First-principles data

kesterite copper zinc tin sulphide by PET-OMAD-S+D3(BJ) (machine-learned potential) -> enthalpy of formation -0.5 eV atom⁻¹ [expt.: formation enthalpy = -468 kJ/mol (at 298 K, by reaction calorimetry from simple sulphides)]
Mo3TeSe5, sheet by PW91 (remark: doubtful: it includes the strain energy of another functional's geometry) -> enthalpy of formation -0.6 eV atom⁻¹
ordered Mg0.5Zn0.5O [P4/mmm] by DFT (r2SCAN) (remark: doubtful: it includes the strain energy of another functional's geometry) -> enthalpy of formation -2.3 eV atom⁻¹
1T-hafnium(IV) sulfide, ultrathin sheet, 1 layer thick by vdW-DF-cx -> enthalpy of formation -1.7 eV atom⁻¹
Ga6Te3Se2S, ultrathin sheet by DFT (r2SCAN) -> enthalpy of formation -0.5 eV atom⁻¹
silicon(IV) oxide [P6_222] by DFT-PBEsol (remark: doubtful: it includes the strain energy of another functional's geometry) -> enthalpy of formation -2.8 eV atom⁻¹ [expt.: SiO2 (alpha quartz, P3121): formation enthalpy = -910.94 kJ/mol]
HfZr2TiO8 (hafnium zirconium titanium oxide) [C222] by DFT-PBEsol (remark: doubtful: it includes the strain energy of another functional's geometry) -> enthalpy of formation -3.4 eV atom⁻¹
intermetallic TaW [Cmmm] by DFT-PBE (remark: doubtful: it includes the strain energy of another functional's geometry) -> enthalpy of formation 0.0 eV atom⁻¹
Cu3S4 [Fd-3m] by DFT (r2SCAN) -> enthalpy of formation -0.1 eV atom⁻¹
Sn3GeS4Se4, ultrathin sheet by DFT-PBE -> enthalpy of formation -0.3 eV atom⁻¹
ZrTiGe2O8 [Immm] by DFT (r2SCAN) -> enthalpy of formation -2.6 eV atom⁻¹
intermetallic NiPtCo2Al8 [P422] by MACE-MPA-0 (machine-learned potential) -> enthalpy of formation -0.5 eV atom⁻¹
B3 aluminium antimonide by PBEsol+D3 (remark: doubtful: it includes the strain energy of another functional's geometry) -> enthalpy of formation -0.1 eV atom⁻¹ [expt.: formation enthalpy = -12.44 kcal/mol (sphalerite, 298 K, extrapolated from 800 K with constant ΔCp, solid-electrolyte emf)]
CaMgO4 (calcium magnesium oxide) [P2_1/c] by MACE-MPA-0 (machine-learned potential) -> enthalpy of formation -2.0 eV atom⁻¹
rubidium metaarsenite [Pbcm] by SCAN (remark: doubtful: it includes the strain energy of another functional's geometry) -> enthalpy of formation -1.7 eV atom⁻¹
MoSeTe [P-3m1], sheet, 1 layer by PET-MAD-S 1.6 (machine-learned potential) (remark: doubtful: it includes the strain energy of another functional's geometry) -> enthalpy of formation -0.5 eV atom⁻¹